Computed values

* ScCuF4 [R-3m]: DFT-PBE formation energy per atom -2.8 eV/atom
* Ba2AlTaSe6 [P4/mmm], at 1 GPa: SevenNet-0 (machine-learned potential) atomic volume 27 A^3/atom
* SrPbTi2O6 [I4mm]: DFT-PBE total (electronic + ionic) dielectric constant 94; vs observed: SrPbTi2O6 (alloy, P4mm): static permittivity 813 (298 K, dielectric measurement at 100 Hz)
* BaSrHf2O6 [P4/mmm], +0.75% biaxial strain in the (001) plane: DFT-PBEsol atomic volume 14 A^3/atom